Simulation summary

compound  symmetry  case  method  remark  highest phonon wavenumber at q = 0 (without LO–TO splitting) [cm⁻¹]  experimental value
rhombohedral BiInNaCs  R3m  -  PET-OMat-S (machine-learned potential)  without LO-TO splitting  184  -
tetragonal Bi2ZnSn2  I4/mmm  -  PET-OMat-S (machine-learned potential)  without LO-TO splitting  168  -
CaCuAs  P-6m2  -  r2SCAN  without LO-TO splitting  233  -
rocksalt RbF  -  +1% uniaxial strain along [110]  PBEsol  without LO-TO splitting  149  unstrained RbF (Fm-3m): highest zone-centre phonon = 156 cm⁻¹ (far-infrared reflection)
monoclinic Sr5Te4Se  C2/m  -  MACE-MPA-0 (machine-learned potential)  without LO-TO splitting  134  -
Ni8AgIn3  P-6m2  -  PET-OMat-S (machine-learned potential)  without LO-TO splitting  241  -
tetragonal Ti2Sr2Sb2OF2  I4/mmm  +2.25% biaxial strain in the (001) plane, other dimensions held  PET-OMat-S (machine-learned potential)  without LO-TO splitting  387  -
triclinic C7H7NO3S  P-1  at 2 GPa  rVV10  without LO-TO splitting  3179  -
tetragonal Fe4UC4  I4/m  -  PBEsol  without LO-TO splitting  732  -
cubic RhHfLiGe  F-43m  -  LDA  without LO-TO splitting  420  -
Pb4SnS2Se3  R-3m  -  PET-OMat-S (machine-learned potential)  without LO-TO splitting  212  -
tetragonal Zn2Ir2La  I4/mmm  -  MACE-MPA-0 (machine-learned potential)  without LO-TO splitting  167  -
Nb2Co2GaBi  I-42d  -  MACE-MPA-0 (machine-learned potential)  without LO-TO splitting  253  -
cubic CoIrHfSc  F-43m  -  PBEsol  without LO-TO splitting  257  -
CaCo2AsP  I4mm  -  MACE-MPA-0 (machine-learned potential)  doubtful: it relaxed to a cell whose proportions differ from the given one's by over 8%; without LO-TO splitting  336  -
tetragonal Ag4SrSb4  I4/m  -  PBEsol  without LO-TO splitting  193  -
Bi2O2ClBr  -  two-dimensional crystal, +2% biaxial strain in its plane  SevenNet-l3i5+D3(BJ) (machine-learned potential)  without LO-TO splitting  511  -
triclinic Ga2AuAgTe8  P-1  -  PET-MAD-S 1.6 (machine-learned potential)  without LO-TO splitting  166  -
tetragonal Zn3Cd2Te5  I-4m2  -  PBEsol  without LO-TO splitting  192  -
rhombohedral RhMoW2  R-3m  -  MACE-MPA-0 (machine-learned potential)  without LO-TO splitting  151  -
rhombohedral Al4CoNi2  R-3m  -  MACE-MPA-0 (machine-learned potential)  doubtful: it relaxed to a cell whose proportions differ from the given one's by over 8%; without LO-TO splitting  297  -
Bi2CN2O2  P63/mmc  -  MACE-MPA-0 (machine-learned potential)  without LO-TO splitting  2045  -
Cs2AgCoCl6  P-3m1  -  r2SCAN  without LO-TO splitting  307  -
rhombohedral Co2La2Ge  R-3m  -  MACE-MPA-0 (machine-learned potential)  without LO-TO splitting  251  -
Pb2ZrTaO6  Fm-3m  -  PBEsol  without LO-TO splitting  809  -
triclinic C52H46O4  P-1  at 1 GPa  r2SCAN+D3(BJ)  without LO-TO splitting  3309  -
TiSe2  -  two-dimensional crystal  LDA  without LO-TO splitting  313  -
orthorhombic Pd5Co2Mn  Cmmm  -  SevenNet-0 (machine-learned potential)  without LO-TO splitting  213  -
tetragonal Al3Ag4MgCa2  P-4m2  -  MACE-MPA-0 (machine-learned potential)  without LO-TO splitting  268  -
MnRu3Al2  P4/mmm  -  SevenNet-l3i5 (machine-learned potential)  not the ground state; without LO-TO splitting  416  -
orthorhombic Tl3RbI4  Cmmm  -  AM05  without LO-TO splitting  79  -
TaFe4Hg  F-43m  -  PBEsol  without LO-TO splitting  349  -